Computed values

DFT (PBEsol) gives Ac3Cs2KTe6 (C2/m, #12) a static dielectric constant ε_0 of 12.5.
PET-OMat-S (machine-learned potential) predicts that Cs2HgI (Cmcm, #63) has a formation energy from the elements of -0.94 eV atom⁻¹.
DFT (PBEsol) gives BrCaCl2SbSr2 (P4/mmm, #123) a volume of 33.5 Å^3/atom.
DD-RSH-CAM gives Al2H6Ra (R3m, #160) a computed smallest valence-to-conduction band gap at the same k-point of 3.784 eV.
DFT (PBEsol) gives C4Ge7Si3 (R3m, #160) a lowest zone-center optical phonon frequency (negative if imaginary) of 35.47 1/cm.
r2SCAN meta-GGA gives Fe5Ga (C2/m, #12) ([010] axis strained uniaxially by +0.8%) a net magnetization of 2.10 μB/atom.
r2SCAN meta-GGA gives Tl2AgBiCl6 (Fm-3m) a density of 5.144 g cm⁻³, a mean NN distance of 2.873 Å, a lattice parameter along the a axis of 10.66 Å and a ⟨d⟩ from the Tl site to its 12 NNs of 3.769 Å.
DFT (PBEsol) gives L-FMg2N (biaxial ε_∥ = -1%, (110) plane) a lattice parameter along the a axis of 4.169 Å, a c-axis lattice parameter of 9.916 Å, a density of 3.146 g cm⁻³, a mean NN distance of 2.114 Å, a shortest Mg–X distance (X in the first shell) of 2.114 Å and a distance from Mg to its farthest first-shell neighbor of 2.124 Å. In experiments on unstrained FMg2N (I41/amd), a = 4.186, c = 10.042 Å (diffraction). In experiments on unstrained FMg2N (tetragonal, I41/amd), the density is 3.07 g/cm³ (X-ray density, powder X-ray diffraction).
PBEsol+U predicts that Bi2BrO4Tm (P4/mmm, #123) (biaxial ε_∥ = +0.75%, (001) plane) has a maximum site-projected spin moment of 1.953 μ_B and an avg. in-plane stress (+ = tension) of 1.751 GPa.
HSE06 hybrid DFT gives GaHg2NaTe4 (I-42m, #121) an electron effective mass of 0.08 m0.
GLLB-SC gives BiK2Li4Sb (Pmm2, #25) ([001] axis strained uniaxially by -1.5%) a computed energy gap of 1.81 eV.
HSE06 hybrid DFT gives AsIn3Te4Zn (P1, #1) a polycrystalline transverse sound velocity of 1.817 km s⁻¹ and a Debye temperature from elastic wave velocities of 186.9 K.
HSE06 hybrid DFT gives CCdZr3 (Pm-3m, #221) a formation energy from the elements of -0.55 eV atom⁻¹.
HSE06+BSE gives FrKI2 (R-3m) a RI at 589 nm (incl. excitons) of 1.935.
OFR2 predicts that B2 PdAl (Pm-3m) has a formation energy from the elements of -0.86 eV atom⁻¹. In the lab, PdAl (phase not stated) shows a formation enthalpy of -185 kJ/mol.
HSE06 hybrid DFT gives Zn2Hg2SeS3 (P1) (on the lattice of Zn2Cd2SeS3) a mean NN distance of 2.421 Å and a ⟨d⟩ from the Hg site to its 4 NNs of 2.583 Å.
PBEsol+SOC gives CoFeGe4Mn2Y2 (C222, #21) (remark: doubtful: the result may owe much to the strain of another method's geometry) a maximum site-projected spin moment of 2.774 μ_B.
MACE-MPA-0 (machine-learned potential) gives LaO8Y3 (Cm, #8) a volume of 13.8 Å^3/atom.
PET-MAD-S 1.6+D3(BJ) (machine-learned potential) gives HfNb2O7 (Pa-3, #205) (P = 4 GPa) a volume of 16.2 Å^3/atom.
r2SCAN+D3(BJ) predicts that Pt2S8Se2Sn3 (P3m1, #156) (under uniaxial strain of -1.5% in the [11-20] direction, other dimensions fixed) (remark: without LO-TO splitting) has a highest optical phonon frequency at Γ of 370 1/cm.
DFT (PBEsol) predicts that Sr2Mg4Pt2SnPb (Amm2) has a formation energy from the elements of -0.55 eV atom⁻¹.
r2SCAN meta-GGA predicts that NO3Y4 (Pm-3m, #221) has a density of 6.205 g cm⁻³, a mean NN distance of 2.408 Å, a lattice parameter along the a axis of 4.817 Å and a ⟨d⟩ from the Y site to its 6 NNs of 2.408 Å.
TPSS predicts that Al4GaInN3P3 (Cm, #8) (remark: doubtful: it includes the strain energy of another functional's geometry) has a mixing energy relative to Ga2Al4N3P3 and In2Al4N3P3 in the Cm structure of -2.986 meV atom⁻¹.
AM05 predicts that AgAlAu2 (P4/mmm, #123) (lattice parameters set to Au2AgZn values) has a density of states N(E) averaged over approximately E_F ± 0.2 eV of 0.245 states/eV per atom and an average electron speed at the Fermi level of 10.56 10⁵ m/s.
HSE06 hybrid DFT predicts that Sr4CoAu (P4/mmm) has an elastic modulus C13 of 7.92 GPa, an elastic modulus C33 of 45.31 GPa, an elastic modulus C44 of 1.63 GPa, a maximum site-projected spin moment of 2.049 μ_B and a Voigt-Reuss-Hill Poisson ratio ν_VRH of 0.371.
DFT (PBEsol) gives BaBi2Ca2 (P-3m1, #164) a formation energy from the elements of -0.94 eV atom⁻¹.
HSE06 hybrid DFT predicts that MoNiRh (P63/mmc, #194) (remark: doubtful) has an elastic modulus C44 of 66.23 GPa, a Voigt-Reuss-Hill Poisson ratio ν_VRH of 0.359, a longitudinal acoustic velocity (polycrystalline average) of 5.904 km s⁻¹, a polycrystalline transverse sound velocity of 2.771 km s⁻¹ and a Debye temperature from elastic wave velocities of 392.8 K.
PET-OMat-S (machine-learned potential) gives CoFe5Te6 (R-3, #148) a polycrystalline transverse sound velocity of 1.919 km s⁻¹ and a Debye temperature from elastic wave velocities of 235.9 K.
DFT-LDA predicts that Hf2S3Se3Ti (P1, #1) has a computed energy gap of 0.18 eV.
WC predicts that N6TiZr5 (P4/mmm, #123) has a density of states N(E) averaged over approximately E_F ± 0.4 eV of 0.355 states/eV per atom.
PBEsol+SOC predicts that AsTiZr (I4/mmm, #139) (P = 10 GPa) has a density of states N(E) averaged over approximately E_F ± 0.2 eV of 0.525 states/eV per atom.
PET-OMat-S (machine-learned potential) gives B3 aluminum arsenide a formation energy from the elements of -0.48 eV atom⁻¹. In the lab, AlAs (F-43m) shows a formation enthalpy of -116.32 kJ/mol (298.15 K).